Computed values

Our DFT code (PBEsol) gives Si: silicon with 1 C and 1 P added, and 3 Si removed, in charge state +1, structure 3ef9c8 an energy from the start of -0.28 eV. vdW-DF-cx predicts that rhombohedral YHCl (R-3m) has a net magnetic moment of 0.00 μB per atom. VASP (RPBE) gives Os3Au/Os(0001), 275 °C, 1000 Pa (remark: counted from water less hydrogen) an energy of adsorbed O of -0.19 eV. PBEsol barriers and modes in the five-frequency model gives solute Hf in host Rh (T = 735 °C) a log10 of the solute's D in cm²/s of -20.84. DFT (r2SCAN) predicts that U2SbAs3 (P-4m2) has a calculated band gap of 0.00 eV. hybrid DFT (HSE06) gives CaTiN2 (P4/nmm) a calculated least direct gap of 1.94 eV. hybrid DFT (HSE06) predicts that tetragonal ordered AgIn0.5Al0.5Te2 (I-4) has a calculated band gap of 1.48 eV. hybrid DFT (HSE06) predicts that schafarzikite-type ZnSb2O4 has a calculated least direct gap of 3.59 eV. hybrid DFT (HSE06) predicts that monoclinic SnAs2O7 (C2/c) has a calculated least direct gap of 4.71 eV. r2SCAN+rVV10 predicts that rhombohedral CeNH (R-3m) has a density of 6.27 g/cm³, an energy above competing phases of 15 meV/atom and a cohesive energy of 5.04 eV/atom. r2SCAN+rVV10 predicts that rhombohedral ScInF6 (R-3) has a net magnetic moment of 0.00 μB per atom. PBEsol barriers and modes in the five-frequency model gives Tl impurity in Cu at 480 °C and +1.5 GPa (remark: positive pressure is hydrostatic tension) a log10 of the solute's D in cm²/s of -13.41. DFT (r2SCAN) gives trigonal Os2Ir2Pt (P3m1) a formation energy of 0.04 eV per atom. r2SCAN+rVV10 predicts that Rb2YbI2Cl2 (I4/mmm) has a volume of 37.0 Å³ per atom. DFT (r2SCAN) predicts that tetragonal BaLuPt (P4/nmm) has a volume of 30.2 Å³ per atom. DFT (r2SCAN) gives orthorhombic IrTe2 (Pnma) a volume of 24.5 Å³ per atom. When IrTe2 (C2) is measured, the volume is 23.77 Å³/atom (100 K, diffraction).